Calculated properties

optB88-vdW gives a tetragonal Hf5AlPb2(101) slab (space group I4/mcm, No. 140) (12.3 Å thin film) a D(E) averaged from about 0.2 eV below to about 0.2 eV above EF of 0.964 states/eV per atom.

hybrid DFT (HSE06) predicts that a neutral vacancy on the iron sublattice (VFe) in double perovskite Ca2FeSbO6 (40-atom host supercell) (remark: not the ground state) has a mean radial displacement of the defect's first coordination shell (positive outward) of 0.107 Å and a maximum atomic displacement in the host lattice of 0.317 Å.

DFT (r2SCAN) gives a hexagonal GaAl5(11-20) slab (space group P-6m2, No. 187) (4.3 Å thin film) (remark: doubtful) a D(E) averaged from about 0.2 eV below to about 0.2 eV above EF of 0.415 states/eV per atom.

DFT (PBEsol) predicts that As substituting for Bi in FeBi2O6 (space group P42/mnm) (1 in 8) (remark: doubtful) has a substitutional energy of -0.26 eV.

DFT (PBEsol) predicts that a (110) film of Ir4Rh4Ni (about 11 Å thick (on the ordered crystal's own axes), with Zn for the outermost Ir) has a mean NN distance of 2.598 Å, a vertical distance between the top and bottom atoms of 9.355 Å and a distance from a substituted site to the nearest host atom in the film of 2.622 Å.

hybrid DFT (HSE06) gives ScAl4N5 (space group Cm) a computed widest DOS gap near the Fermi level EF of 4.121 eV and a computed electronic gap between occupied and empty levels of 4.121 eV. As measured, Al0.8Sc0.2N (alloy, P63mc) has a band gap of 5.0 eV (film, absorption edge from spectroscopic ellipsometry).

DFT-LDA predicts that a hexagonal HfIrGe(10-10) slab (space group P63mc, No. 186) (11.0 Å thin film) (remark: doubtful: it includes the strain energy of another functional's geometry) has a surface energy γ of 2.24 J/m2.

DFT-LDA predicts that an orthorhombic Sc3NiCu2(010) slab (space group Cmmm, No. 65) (6.7 Å thin film) has a D(E) averaged from about 0.2 eV below to about 0.2 eV above EF of 0.904 states/eV per atom.

DFT-LDA predicts that an orthorhombic CoFe(010) slab (space group Cmme, No. 67) (7.9 Å thin film) has a vacuum work function of 5.00 eV.

optB88-vdW gives a neutral aluminum-on-silver antisite defect (AlAg) (site 3 of 3) in tetragonal ordered SrAg2In1.5Al0.5 (space group P-4m2, No. 115) (30-atom host supercell) a D(E) averaged from about 0.4 eV below to about 0.4 eV above EF of 0.490 states/eV per atom.

AM05 predicts that neutral interstitial nitrogen (N_i) in rhombohedral ordered Ba0.5Ca0.5 (space group R-3m, No. 166) (32-atom simulation cell, Ca-rich chemical potentials) (remark: doubtful: it includes the strain energy of another functional's geometry) has an E_f of -2.14 eV.

evGW0@r2SCAN predicts that orthorhombic BaMg2S3 (space group Immm, No. 71) has a computed widest DOS gap near the Fermi level EF of 3.517 eV and a computed electronic gap between occupied and empty levels of 3.517 eV.

DFT (r2SCAN) gives a B1 NpSb(001) slab (12.2 Å thin film) a D(E) averaged from about 0.2 eV below to about 0.2 eV above EF of 1.227 states/eV per atom, a spin polarisation near the Fermi level of 98.02 % and a largest atomic spin magnetic moment of 3.821 μ_B.

DFT (r2SCAN) predicts that PtI3 (space group C2/c) has a mean interatomic distance between iodine and its 2 nearest neighbouring atoms of 2.765 Å.

DFT (PBEsol) gives a hexagonal RuCu(11-20) slab (space group P-6m2, No. 187) (3.9 Å thin film) a surface energy γ of 2.51 J/m2.

r2SCAN+D4 gives LaCu4P3 (space group P4/mmm) a D(E) averaged from about 0.4 eV below to about 0.4 eV above EF of 0.340 states/eV per atom.